First-principles data

According to PET-MAD-S 1.6 (machine-learned potential), KAuCdTe2 (P2/c) has a volume of 34.7 A^3/atom.
According to HSE, gamma-TiAl (P4/mmm) (+0.5% uniaxial strain along [001]) has a volume of 16.1 A^3/atom.
At the r²SCAN level, monoclinic Ge7C (Pm, monoclinic) shows an a-axis length of 6.291 angstrom, a unit cell dimension b of 3.804 angstrom, a length of lattice vector c of 6.626 angstrom, a ρ_calc of 5.450 g/cm^3, a mean nearest-neighbour distance of 2.233 angstrom and a β angle of the conventional unit cell of 90.25 degrees.
At the HSE06+D3 level, cubic Ne (Fm-3m, cubic) shows a conduction-band effective mass of 0.76 mₑ. In the lab, Ne (solid, Fm-3m) shows an electron mass of 0.5 m_e (from Wannier series of CH3I impurity, impurity exciton spectra).
At the GGA-PBEsol level, cubic Sr2CdSeO6 (Fm-3m, cubic) shows a polycrystalline Poisson's ratio ν (Hill average) of 0.316, an isotropic aggregate V_P of 5.933 km s⁻¹, a shear sound speed (polycrystalline) of 3.075 km s⁻¹ and a θ_D from elastic constants of 439.5 K.
At the r²SCAN level, trigonal Sn2TiSe5Te (P3m1, trigonal) (remark: doubtful: it includes the strain energy of another functional's geometry) shows an E_f of -0.62 eV/atom.
According to GGA-PBEsol, monoclinic VHf2SeS5 (Cm, monoclinic) (at 3 GPa) has a DOS within ~0.2 eV of E_F of 0.467 states/eV per atom, a degree of spin polarisation around E_F of 91.49 % and a largest single-site spin moment (m_max) of 1.399 μ_B.
According to DFT-LDA, tetragonal FeRh3Al2 (P4/mmm, tetragonal) (-1.6% (001) biaxial strain) has a net spin moment of 0.64 μ_B/atom.
At the HLE17 level, cubic Be3HgS4 (P-43m, cubic) shows a reciprocal of the direction-averaged inverse hole effective mass of 0.565 mₑ.
At the GGA-PBEsol level, orthorhombic Ti2P (Pnma, orthorhombic) shows a volume of 14.4 A^3/atom. As measured, Ti2P (P-62m) has a volume of 14.75 Å³/atom (diffraction).
According to r²SCAN+D3(BJ), monoclinic C2H4N4 (Cc, monoclinic) has an E_f of -0.01 eV/atom.
At the HSE06+D3 level, monoclinic Sb2Ga2SSe5 (Cm, monoclinic) (under uniaxial strain of -0.75% in the [001] direction) shows an a-axis length of 20.00 angstrom, a unit cell dimension b of 3.729 angstrom, a length of lattice vector c of 6.833 angstrom, a ρ_calc of 5.510 g/cm^3, a mean nearest-neighbour distance of 2.576 angstrom and a d_min(Ga–first shell) of 2.457 angstrom.
At the HSE12 level, rhombohedral MgCd4S3Se2 (R3m, rhombohedral) shows a volume of 26.1 A^3/atom.
According to HSE, rhombohedral Mg2LaTaO6 (R-3, rhombohedral) (under uniaxial strain of +2% in the [11-20] direction) has a length of lattice vector c of 14.25 angstrom, a ρ_calc of 5.972 g/cm^3, a mean nearest-neighbour distance of 2.040 angstrom, a d_min(Ta–first shell) of 1.994 angstrom, a first-shell Ta bond distance (max.) of 2.002 angstrom and an average Poisson strain of -0.526 %.
According to DFT-LDA, monoclinic TlAuCdS2 (P2/c, monoclinic) has a shear sound speed (polycrystalline) of 1.066 km s⁻¹ and a θ_D from elastic constants of 125.1 K.
According to MACE-MPA-0 (machine-learned potential), Na2LiRhH6 (P-3m1) has a Hill shear modulus of 13.09 GPa, a modulus of elasticity (Hill average) of 33.53 GPa, an elastic stiffness constant C11 of 60.87 GPa, an elastic stiffness constant C12 of 18.63 GPa, an elastic stiffness constant C13 of 1.19 GPa and an elastic stiffness constant C33 of 66.85 GPa.